Calculated properties

formula; symmetry; system; theory; remark; result; observed
LaFeAl2O6; P4/mmm; -; LAK; "not the ground state; doubtful: it includes the strain energy of another functional's geometry"; formation energy -2.75 eV per atom; -
Rb3MoI6; Fm-3m; pressurized to 15 GPa; LDA; doubtful: the run may have ended in a false, metastable or unconverged electronic or spin state; largest spin moment on one atom 0.000 μB; -
ordered Sn0.5Ge0.5; P63mc; -; PBEsol; doubtful: it includes the strain energy of another functional's geometry; energy relative to the Cm structure -35.85 meV/atom; -
B2 NiAl; Pm-3m; +1.2% uniaxial strain along [001]; PBE; -; volume 12.1 Å³ per atom; unstrained NiAl (Pm-3m): volume = 11.96 Å³/atom (diffraction)
LiScO2; P41212; in the unit cell of LiAlO2; optB88-vdW; -; theoretical band gap 4.48 eV; -
TaNbW2S8; Pmm2; -; GFN1-xTB (tight binding); -; "density of states within about 0.4 eV of the Fermi level 0.519 states/eV per atom; shear modulus (Hill average) 21.59 GPa; Young's modulus (Hill average) 57.73 GPa; Poisson's ratio (Hill average) 0.337"; -
V2O5; Cmmm; -; PBEsol; -; volume 11.4 Å³ per atom; V2O5 (Pmmn): volume = 12.65 Å³/atom (diffraction)
NaVSe2; R-3m; -; LDA; -; "density of states within about 0.2 eV of the Fermi level 1.106 states/eV per atom; mean Fermi velocity 0.902 10⁵ m/s; spin polarisation near the Fermi level 99.63 %; largest spin moment on one atom 1.825 μB"; -